First-principles data

corundum-type indium sesquioxide, under biaxial strain of +2% in the (0001) plane, other dimensions fixed
functional: PBE
calculated band gap: 0.65 eV
measured: unstrained In2O3 (corundum type, R-3c): band gap 3.0 eV (approximate)

SbFeO2F2 (space group C2/c), pressurized to 2 GPa
functional: r2SCAN
volume: 12.7 A^3/atom
measured: SbFeO2F2 (C2/c) at ambient pressure: volume 13.15 Å³/atom (293 K, diffraction)

TaWC2 (space group P4/mmm), biaxial ε∥ = -1.5%, (001) plane
functional: PBEsol
unit-cell parameter a: 3.056 angstrom
lattice constant c: 4.427 angstrom
mass per unit volume: 15.62 g/cc
mean nearest-neighbour (NN) spacing: 2.161 angstrom
minimum distance from Ta to its nearest neighbors: 2.161 angstrom
distance from tantalum to the furthest atom in its first coordination sphere: 2.214 angstrom

Ta2SiGe (space group Pmmm), with the lattice vectors of Hf2SiGe
functional: PW91
average DOS within approximately ±0.2 eV of the Fermi level: 0.577 states/eV per atom